First-principles data

Formula & Space group & Functional & Theoretical band-gap energy [eV] & measured \\
\hline
LuScCl3 & C2/m & HSEsol & 1.2 & - \\
Cs$_{2}$HfS$_{3}$ & Cmcm, no. 63 & r2SCANh & 3.0 & - \\
Cs2Pd & P63/mmc & hybrid DFT (HSE06) & 1.4 & - \\
Li3VO4 & I-42m & DD-r2SCANH & 7.5 & Li3VO4 (Pmn21): optical gap = 3.87 eV (single crystal, UV-visible transmission edge) \\